r2SCAN+rVV10 predicts that tetragonal SrHfO3 in I4/mcm (at 2.5 GPa) has a calculated band-gap energy of 4.69 eV. Experiment gives SrHfO3 (cubic perovskite, Pm-3m) at ambient pressure a band gap of 6.1 eV.
rev-vdW-DF2 predicts that Ge6S3SeTe2 in C2/m has a heat of formation of -0.29 eV per atom.
GFN1-xTB (tight binding) gives the hafnium titanium nitride HfTi5N6 in C2/m (-0.8% uniaxial strain along [100]) an E(ε) − E(0) of 0.444 meV/atom and a longitudinal stress in uniaxial tension (+) or compression (−) of -2.345 GPa.
PET-OMAD-S (machine-learned potential) predicts that the niobium titanium silicide NbTi3Si4 in Pmmm has a V/N of 14.5 Å3/atom.
MACE-MPA-0 (machine-learned potential) gives the niobium vanadium carbide Nb3VC2 in P3m1 (remark: doubtful: the cell is unstable against strain in DFT) a second-order elastic constant C44 of 65.15 GPa, a ν (Hill average) of 0.338, a polycrystalline P-wave velocity of 6.960 km s⁻¹, a polycrystalline shear wave velocity of 3.442 km s⁻¹ and a θD from the mean sound velocity of 485.2 K.
PET-OMat-S+D3(BJ) (machine-learned potential) predicts that Ba2ZrTiO6 in Fm-3m (+1.5% uniaxial strain along [110]) has a minimum optical phonon frequency ω_min at the Γ point (imaginary modes negative) of 57.73 1/cm.
r²SCAN gives In2Ga2P3As in R3m (+1.5% uniaxial strain along [0001]) a V/N of 23.8 Å3/atom.
LDA+SOC gives Lu2Bi2AsCl in P3m1 (at 3 GPa) a density of states N(E) averaged over approximately EF ± 0.4 eV of 0.656 states/eV per atom.
PBEsol gives trigonal K2GeF6 (+0.75% uniaxial strain along [0001]) a low-frequency dielectric constant of 7.7.
HSE06 gives TiSiC2 in P3m1 a calculated minimum direct band gap of 1.556 eV.
LDA predicts that the vanadium niobium tantalum oxide VNb2TaO8 in Cmm2 has a density of states N(E) averaged over approximately EF ± 0.4 eV of 0.554 states/eV per atom, a spin polarization near the Fermi level of 25.04 % and a largest atomic spin magnetic moment of 1.683 Bohr magnetons.
PBE+D3(BJ) gives Sb2S3 in R-3m a V/N of 23.6 Å3/atom. As measured, Sb2S3 (Pnma) has a volume of 24.25 Å³/atom (diffraction).
PET-OMAD-S (machine-learned potential) predicts that the lanthanum iridium phosphide LaIrP in I41md has a V/N of 20.2 Å3/atom.
PBEsol gives the indium gold phosphide In3AuP4 in Pmmm (on the lattice of In3GaP4) a density of states N(E) averaged over approximately EF ± 0.2 eV of 0.377 states/eV per atom.
SevenNet-l3i5 (machine-learned potential) gives Sc2GaN3 in I4/mmm (on the lattice of Sc2InN3) a second-order elastic constant C44 of 121.5 GPa, a ν (Hill average) of 0.234, a polycrystalline P-wave velocity of 7.375 km s⁻¹, a polycrystalline shear wave velocity of 4.344 km s⁻¹ and a θD from the mean sound velocity of 625.5 K.
LDA (VWN) gives ordered Si0.5Ge0.5 in Pmma a calculated minimum direct band gap of 0.501 eV.
LDA predicts that WMoSSe3 in P3m1 (remark: doubtful: it includes the strain energy of another functional's geometry) has a heat of formation of -0.75 eV per atom.
PBEsol gives a 2D slab of ReSTe (on the lattice of NbSTe) (remark: doubtful) a largest atomic spin magnetic moment of 0.082 Bohr magnetons.
PBE gives ordered Zr0.25Hf0.75O2 in Cmmm (+5.4% shear strain between [001] and [100]) an E(ε) − E(0) of 11.85 meV/atom and a shear stress component of 5.478 GPa.
GFN1-xTB (tight binding) gives ordered Ge0.8Sn0.2 in I-4m2 a minimum optical phonon frequency ω_min at the Γ point (imaginary modes negative) of 28.97 1/cm.
PBE predicts that Nb2Ti2CN3 in Cmmm (-2.25% uniaxial strain along [001], other dimensions held) has a density of states N(E) averaged over approximately EF ± 0.2 eV of 0.395 states/eV per atom, an E(ε) − E(0) of 8.759 meV/atom and a longitudinal stress in uniaxial tension (+) or compression (−) of -12.30 GPa.
MACE-MPA-0 (machine-learned potential) predicts that ordered Ge1.5Si1.5N4 in Pm (+2% uniaxial strain along [001]) has an E(ε) − E(0) of 3.565 meV/atom and a longitudinal stress in uniaxial tension (+) or compression (−) of 4.944 GPa.
PBEsol+SOC predicts that Pt6GeSi2 in P-62m has a density of states N(E) averaged over approximately EF ± 0.2 eV of 0.225 states/eV per atom.
PBEsol predicts that the chromium tungsten molybdenum nitride Cr3WMo2N6 in Cm (-3% uniaxial strain along [010], other dimensions held) has an average nearest-neighbor distance of 2.023 angstrom, a minimum distance from Mo to its nearest neighbors of 2.028 angstrom and a maximum first-shell bond length around molybdenum of 2.158 angstrom.
PBEsol predicts that the lead cadmium selenide PbCdSe2 in R-3m has a heat of formation of -0.50 eV per atom.
PBEsol gives TiNbMo2N4 in Cm (at 4.5 GPa) a cell length a of 10.25 angstrom, a unit cell dimension b of 2.934 angstrom, a c lattice constant of 5.346 angstrom, a mass density of 8.237 g/cm3, an average nearest-neighbor distance of 2.075 angstrom and a minimum distance from N to its nearest neighbors of 2.000 angstrom.
PBE gives CuCdGa4Bi4 intermetallic in C222 (at 4.5 GPa) a density of states N(E) averaged over approximately EF ± 0.2 eV of 0.426 states/eV per atom.
HSE06 predicts that TaNb2AsO10 in Pm has a calculated band-gap energy of 3.17 eV.
r²SCAN predicts that a 2D slab of CrOBr (+3% biaxial strain in its plane) has a magnetic moment per atom of 1.00 Bohr magnetons per atom.
PBE predicts that La8NiAl3 intermetallic in P63mc has a largest atomic spin magnetic moment of 0.000 Bohr magnetons.
LDA predicts that PbSn intermetallic in R-3m (-3% biaxial strain in the (10-10) plane) (remark: doubtful) has an E(ε) − E(0) of 8.020 meV/atom.
PET-OMat-S (machine-learned potential) gives Mg3Se2Te in P-3m1 a second-order elastic constant C44 of 36.36 GPa.